Benchmark for C14H10N4O6Zn (P-1)

Volume
- calculated, r2SCAN+rVV10: 10.17 Å³/atom
- lab: 10.80 Å³/atom (150 K, diffraction)